Computed values

According to PBEsol, K2TaSbO6 in P4/mmm, No. 123 has a Hill-averaged shear modulus GH of 124.1 GPa, a VRH Young's modulus of 302.8 GPa, a Poisson's ratio νH in the Hill approximation of 0.220, an isotropic aggregate VP of 7.413 km s⁻¹ and a transverse elastic wave velocity in the polycrystal of 4.441 km s⁻¹.
At the r²SCAN level, CoNiSi2 in P21 shows a DOS within ~0.2 eV of EF of 0.380 states/eV per atom.
According to LDA, HfSi in P6_3/mmc, No. 194 has a volume of 19.1 Å^3/atom. In the lab, HfSi (Pnma) shows a volume of 16.97 Å³/atom (diffraction).
According to LDA, TmSb in F-43m, No. 216 has a magnetic moment of 1.00 μB/atom.
At the PBE level, tetragonal NaNbO3 in P4/mbm (remark: doubtful; without LO-TO splitting) shows a highest optical phonon frequency at Γ of 855 cm⁻¹.
According to rSCAN, TaNbWC3 in P3m1, No. 156 (uniaxial strain ∥ [0001]: -2.25%) has a DOS within ~0.2 eV of EF of 0.371 states/eV per atom.
At the PBEsol level, TiSi2C3 in P6_3mc, No. 186 shows an E_form of -0.14 eV atom⁻¹.
At the PBEsol level, TiMo in Cmmm, No. 65 (+1% equibiaxial strain in (001)) shows a DOS within ~0.2 eV of EF of 1.165 states/eV per atom and a ⟨vF⟩ of 4.494 10⁵ m/s.
At the r²SCAN+D3(BJ) level, B6N5As in Amm2, No. 38 shows a theoretical VBM–CBM gap of 0.00 eV.
According to PET-OMat-S (machine-learned potential), VCrSe2 in C2/m (-2.4% uniaxial strain along [010]) (remark: doubtful: it relaxed to a cell whose proportions differ from the given one's by over 8%) has a volume of 17.7 Å^3/atom.
According to r²SCAN, ZrTaNb2N4 in Pmm2, No. 25 (+2.4% equibiaxial strain in (001)) has a DOS within ~0.2 eV of EF of 0.361 states/eV per atom.
At the PET-OMat-S (machine-learned potential) level, MoSiC2 in P6_3mc, No. 186 shows a Hill-averaged shear modulus GH of 74.16 GPa, a VRH Young's modulus of 197.9 GPa, a c11 of 301.2 GPa, a c12 of 161.6 GPa, a c13 of 114.2 GPa and a c33 of 415.1 GPa.
At the PBEsol level, ordered Si0.5Sn0.5 in R3m, No. 160 shows a lattice constant a of 4.222 Å, a unit-cell parameter c of 52.12 Å, a density of 4.544 g cm⁻³, a ⟨dNN⟩ of 2.521 Å, a min. Si–1NN distance of 2.349 Å and a longest Si bond length in the first coordination shell of 2.599 Å.
At the PBE+D3(BJ) level, Sb4O3S3 in C2, No. 5 shows a minimum optical phonon frequency ω_min at the Γ point (imaginary modes negative) of 22.54 cm⁻¹.
At the revPBE level, HfGeSi2O8 in P222_1, No. 17 (remark: doubtful: it includes the strain energy of another functional's geometry) shows a total energy with respect to the C222-ordered phase of -33.87 meV atom⁻¹.
According to PBEsol, NiV2 in Fm-3m, No. 225 (remark: without LO-TO splitting) has a highest optical phonon frequency at Γ of 236 cm⁻¹.
According to PBEsol, ordered In0.5Ga0.5Se in I222, No. 23 (-0.75% equibiaxial strain in (001)) has a volume of 24.2 Å^3/atom.
According to PET-OMAD-S (machine-learned potential), Hf3ZrO8 in Amm2 (+0.75% biaxial strain in the (010) plane) has an E_strain of 1.107 meV atom⁻¹ and an average in-plane normal stress (+ tensile, − compressive) of 2.106 GPa.
According to r²SCAN, ordered Sn0.2Ge0.1Si0.7 in Imm2, No. 44 has a volume of 23.0 Å^3/atom.
According to PBEsol, AlBN2 in P3m1, No. 156 (+2% (0001) biaxial strain, out-of-plane dimension fixed) (remark: doubtful) has an electron effective mass of 0.50 m_e.
According to PBEsol, BaCdAs2O7 in P-1 (+3% biaxial strain in the (001) plane) has an E_strain of 8.966 meV atom⁻¹ and an average in-plane normal stress (+ tensile, − compressive) of 3.184 GPa.
At the rVV10 level, HfTaNbC3 in I4mm, No. 107 (remark: doubtful: it includes the strain energy of another functional's geometry) shows an E_form of -0.69 eV atom⁻¹.
At the HSE06+D3(BJ) level, ordered Zr0.5Ti0.5O2 in Pmn2_1, No. 31 (+2.25% [100]/[010] shear strain) shows a theoretical VBM–CBM gap of 4.99 eV. In the lab, unstrained Zr0.5Ti0.5O2 (alloy, Pbcn) shows a band gap of 3.65 eV (diffuse reflectance at room temperature).
According to r²SCAN, Ag2PbGeTe4 in Ama2, No. 40 (-2.4% (001) biaxial strain, out-of-plane dimension fixed) has a theoretical minimum direct band gap of 0.741 eV.
According to PBE+D3(BJ), Mo3ReS7Se in P3m1, No. 156 (-2% equibiaxial strain in (0001)) has a theoretical VBM–CBM gap of 0.00 eV.
At the PET-OMat-S (machine-learned potential) level, WP in P-6m2, No. 187 (remark: without LO-TO splitting) shows a highest optical phonon frequency at Γ of 389 cm⁻¹.
According to PBE, CuMnP in P4/nmm, No. 129 (uniaxial strain ∥ [100]: +1.2%) has a magnetic moment of 0.00 μB/atom.
According to PET-OMat-S (machine-learned potential), Hg2Be5S6Te in R3m has a minimum optical phonon frequency ω_min at the Γ point (imaginary modes negative) of 15.42 cm⁻¹.
According to PBEsol, W3MnCo4P4 in Pm, No. 6 (+1.6% equibiaxial strain in (010)) has a magnetic moment of 0.32 μB/atom.
According to PBE+D3(BJ), MgZnSn2O6 in R3 (-2.4% biaxial strain in the (0001) plane) has an E_strain of 14.94 meV atom⁻¹ and an average in-plane normal stress (+ tensile, − compressive) of -8.658 GPa.
According to PBEsol, NaCl-type LiH (remark: without LO-TO splitting) has a highest optical phonon frequency at Γ of 622 cm⁻¹. Experiment gives it a highest zone-centre phonon of 592.4 cm⁻¹.
At the PBEsol level, BaTiO3 in Cmcm (at 4 GPa) shows a density of 6.137 g cm⁻³, a ⟨dNN⟩ of 2.100 Å and a min. NN distance for Ti of 1.948 Å. In the lab, BaTiO3 (phase II) at ambient pressure shows a density of 6.02 g/cm³ (calculated density, as from X-ray cell).